## Na2S6TeV3 [P-62m, #189], +1.12% shear deformation between [0001] and [1-100]
LAK results
density of states within about 0.4 eV of the Fermi level: 0.418 states/eV per atom

## CuAu-I ordered InGaAs2 [P-4m2]
PBE results
lowest optical phonon at the zone centre (negative if imaginary): 59.50 cm⁻¹

## Co3RhV2 [P63/mmc, #194]
PBE results
volume: 12.3 Å³ per atom

## rocksalt FNa
HSE06@PBE results
calculated band gap: 8.94 eV
lab value: band gap = 11.9 eV

## C3HfTa2 [Immm, #71], biaxially strained by -1.5% in the (001) plane
PET-OMAD-S (machine-learned potential) results
energy relative to the unstrained cell: 8.874 meV/atom
mean in-plane stress, positive in tension: -8.581 GPa

## CoPt [P63/mmc], spins alternating (10-10) planes
PBEsol results
volume: 13.1 Å³ per atom
lab value: CoPt (P4/mmm): volume = 13.34 Å³/atom (diffraction)

## Cu [I4/mmm, #139]
PBEsol results
density of states within about 0.2 eV of the Fermi level: 0.297 states/eV per atom
mean Fermi velocity: 11.13 10⁵ m/s
energy relative to the bcc structure: -0.35 meV/atom

## In5AlBi6 [P-4m2]
LDA results
volume: 28.4 Å³ per atom

## MgCdHf2O6 [R3], +2.25% shear strain between [0001] and [11-20]
PBEsol results
energy relative to the unstrained cell: 0.972 meV/atom
shear stress: 1.145 GPa

## Be3O4Zn [Amm2, #38], uniaxially strained by +0.75% along [010]
PBEsol results
hole mass (harmonic mean over directions): 1.301 m_e

## C3VWZr [P3m1, #156]
r2SCAN results
density of states within about 0.2 eV of the Fermi level: 0.445 states/eV per atom

## willemite-II N4Si3
PBE results
shear modulus (Hill average): 149.4 GPa
Young's modulus (Hill average): 374.2 GPa
energy relative to the P63/m structure: 99.52 meV/atom
lab value: N4Si3 (P63/m): shear modulus = 120 GPa (ceramic, 298 K, hot-pressed with MgO sintering aid); N4Si3 (phase not stated): Young's modulus = 304 GPa (ceramic, sintered)

## InSnTe2 [P4/mmm, #123], biaxially strained by +0.5% in the (001) plane
r2SCAN results
lattice constant a: 4.488 Å
lattice constant c: 6.270 Å
density: 6.427 g/cm³
mean distance to the nearest neighbour: 3.135 Å
shortest distance from Te to its first shell of neighbours: 3.135 Å
longest distance from Te to its first shell of neighbours: 3.173 Å

## ordered HgCl0.5I0.5 [I4mm, #107]
PBEsol+D3 results
mean electron mass: 0.33 electron masses

## Cs2SiSe3 [C2/m], +5.4% shear strain between [001] and [010]
PBE+D3(BJ) results
hole mass (harmonic mean over directions): 1.490 m_e

## RbKMg2F6 [P4/mmm]
PBE0@PBE results
calculated band gap: 10.36 eV

## Se [P3121, #152], biaxially strained by -0.75% in the (0001) plane
PET-OMAD-S+D3(BJ) (machine-learned potential) results
volume: 22.2 Å³ per atom
lab value: unstrained Se (P3221): volume = 27.10 Å³/atom (diffraction)

## 2H-CSi, [11-20] axis strained by -1.5%, remaining dimensions unchanged
SevenNet-l3i5 (machine-learned potential) results
energy relative to the unstrained cell: 2.932 meV/atom
uniaxial stress, positive in tension: -6.008 GPa

## ordered Ge0.5Si0.5O2 [P63, #173], at a pressure of 12 GPa
PBE results
mean electron mass: 0.52 electron masses

## Ag2NbO6Ta [C2, #5]
HSE06@PBE results
remark: doubtful: the cells may differ in a second way, such as a distortion that only some of them made, so their differences needn't come from the stated change
calculated band gap: 3.15 eV

## pyrochlore Hg2O7Os2
PBE results
volume: 12.7 Å³ per atom

## Pb6S5Se [P-3m1, #164], biaxially strained by +2.4% in the (0001) plane
PBE0@PBE results
calculated smallest direct gap: 1.481 eV

## HfSe2, nanosheet, isotropic in-plane strain of +0.5%
PBEsol results
electron affinity: 5.56 eV

## PtS4Se2Sn2, nanosheet, isotropic in-plane strain of +0.8%
PBE results
remark: without LO-TO splitting
top optical phonon: 310 cm⁻¹